Calculated properties

Task: estimate the r²SCAN result for LiNbF6 [R-3].
Answer: calculated least direct gap 6.18 eV

Task: estimate the optB86b-vdW result for lead cadmium bromide (Pb₂CdBr₆) [P-3].
Answer: density 5.81 g/cm³ and energy above competing phases 24 meV/atom

Task: estimate the r²SCAN result for sodium iron oxide (Na₃FeO₂) [P4₂/mnm].
Answer: volume 16 Å³/atom

Q: What does r²SCAN give for intermetallic GdCo₂Be₂ [I4/mmm]?
A: The volume is 13 Å³/atom.

Task: estimate the r²SCAN+U result for erbium chromite [Pnma] (remark: 4f levels left out).
Answer: calculated band gap 3.0 eV
In the lab, it shows an optical gap of 3.28 eV (from a Tauc plot for a direct gap, at an unstated temperature, by diffuse reflectance, on a powder).

Task: estimate the r²SCAN result for actinium cadmium indium oxide (AcCdInO₄) [Pnma].
Answer: density 8.20 g/cm³, energy above competing phases 90 meV/atom and cohesive energy 4.88 eV/atom

Q: What does r²SCAN give for layered alpha-lithium aluminum oxide?
A: The calculated least direct gap is 7.60 eV.

Q: What does GGA-PBEsol give for Rb₂PoBr₆ [Fm-3m] (compare: elements)?
A: The band gap in PBEsol is 2.39 eV.

Q: What does r²SCAN give for manganese thorium oxide (Mn₇ThO₁₂) [P1]?
A: The formation energy is -2.3 eV/atom.

Task: estimate the r²SCAN+rVV10 result for At₂ICl [Pm].
Answer: magnetic moment 0.0 μB/atom

Task: estimate the r²SCAN+rVV10 result for SnCl2 [I-4].
Answer: volume 36 Å³/atom
Experiment gives SnCl2 (Pnma) a volume of 26.49 Å³/atom (diffraction).

Task: estimate the r²SCAN result for cerium cadmium fluoride (CeCdF₆) [P2₁/m].
Answer: shear modulus 32 GPa and Young's modulus 83 GPa

Task: estimate the r²SCAN result for 1H-CaAlSi.
Answer: density 2.37 g/cm³, energy above competing phases -4 meV/atom and states at Fermi level 0.32 per eV per atom

Q: What does HSE06, on r²SCAN's cells give for lithium yttrium oxide (Li₃YO₃) [Pm-3m]?
A: The HSE06 gap's slope with pressure is -24.1 meV per GPa and the slope of the HSE06 band gap with the logarithm of the volume is 2.55 eV.

Q: What does r²SCAN give for BaAu2(CN)4 [I4/mmm]?
A: The magnetic moment is 0.0 μB/atom.

Task: estimate the GGA-PBE result for Tl2TiO3 [P21/m].
Answer: magnetic moment 0.0 μB/atom

Q: What does r²SCAN+D4 give for Bi₃GaTe₃Cl₆ [P31m] (NSP calculation)?
A: The volume is 34 Å³/atom.

Task: estimate the r²SCAN+rVV10 result for LiTaO₂F₂ [P4/nmm].
Answer: volume 11 Å³/atom

Task: estimate the r²SCAN+rVV10 result for Cs2SrCaBi2 [P-4m2].
Answer: density 4.80 g/cm³, energy above competing phases 8 meV/atom and cohesive energy 2.71 eV/atom

Task: estimate the r²SCAN+U result for lead vanadium technetium oxide (Pb₂VTcO₆) [C2/m].
Answer: formation energy -1.8 eV/atom

Q: What does r²SCAN+rVV10 give for niobium dioxide bromide [Ama2]?
A: The exfoliation energy is 15.5 meV/Å² and the depth of a free layer's lowest empty level below the vacuum's is 5.50 eV.

Task: estimate the r²SCAN result for scandium niobium sulfide (ScNb₃S₆) [P6₃22].
Answer: shear modulus 64.2 GPa and Young's modulus 157 GPa

Q: What does r²SCANh give for cesium hexafluorozirconate [P-3m1]?
A: The calculated least direct gap is 8.86 eV, the density is 4.44 g/cm³ and the energy above competing phases is -34 meV/atom.

Q: What does HSE give for calcium lanthanum oxide (Ca₃La₂O₆) [C2/m]?
A: The calculated least direct gap is 5.26 eV.